At the PET-MAD-S 1.6 (machine-learned potential) level, Cu₂CdTiSe₂Te₂ (space group Fmm2, orthorhombic) shows a mean atomic volume of 25.9 Å³/atom.

According to r2SCAN, CuTa2W5 (space group Pm) has a mean atomic volume of 15.9 Å³/atom.

According to PET-OMat-S (machine-learned potential), Ti₂Mo₅Co (space group Pmmm, orthorhombic) (uniaxial [100] strain of +2%) has a mean atomic volume of 15.3 Å³/atom.

At the AM05 level, ZrPd₂Sb (space group P6₃/mmc, hexagonal) shows a mean atomic volume of 18.2 Å³/atom.

In the lab, SiSe2 (Ibam) shows a volume of 28.28 Å³/atom (diffraction). At the r²SCAN+D3(BJ) level, SiSe₂ (space group P3̄m1, trigonal) shows a mean atomic volume of 21.5 Å³/atom.

At the PET-OMat-S (machine-learned potential) level, In₃Al₄As₄Bi₃ (space group R3m, rhombohedral) (external pressure of 1 GPa) shows a mean atomic volume of 29.5 Å³/atom.

At the r2SCAN level, GeSi₆C (space group Amm2, orthorhombic) (uniaxial [001] strain of -1.5%) shows a mean atomic volume of 17.6 Å³/atom.

At the SevenNet-0 (machine-learned potential) level, VGaF₃ (space group Pm3̄m, cubic) shows a mean atomic volume of 14.9 Å³/atom.

At the WC level, ZrNbSi₂As₂ (space group P4mm, tetragonal) shows a mean atomic volume of 16.8 Å³/atom.

At the LDA level, ordered Si₀.₂₅Ge₀.₇₅ (space group P3m1, trigonal) (+3% equibiaxial strain in (0001)) shows a mean atomic volume of 22.3 Å³/atom.

According to SevenNet-0+D3(BJ) (machine-learned potential), C₆H₈O₄ (space group P1, triclinic) (external pressure of 4 GPa) has a mean atomic volume of 7.3 Å³/atom.

At the PBEsol level, CuGaSnSe₄ (space group I4̄, tetragonal) (+1% equibiaxial strain in (001)) shows a mean atomic volume of 24.6 Å³/atom.

According to MACE-MPA-0 (machine-learned potential), Pt₄S (space group P4̄2₁c, tetragonal) (external pressure of 10 GPa) has a mean atomic volume of 14.6 Å³/atom.

According to PET-OMat-S (machine-learned potential), Zr₂Ta₃NbN₂ (space group P4mm, tetragonal) (+0.8% equibiaxial strain in (001)) has a mean atomic volume of 15.7 Å³/atom.

In the lab, C6H8N10O10 (P-1) shows a volume of 10.11 Å³/atom (173 K, diffraction). At the MACE-MPA-0+D3(BJ) (machine-learned potential) level, C6H8N10O10 (space group P-1) (remark: doubtful: it relaxed to a cell whose proportions differ from the given one's by over 8%) shows a mean atomic volume of 10.8 Å³/atom.

At the PBEsol level, ZnBe₄S₂Se₃ (space group I4̄m2, tetragonal) shows a mean atomic volume of 16.8 Å³/atom.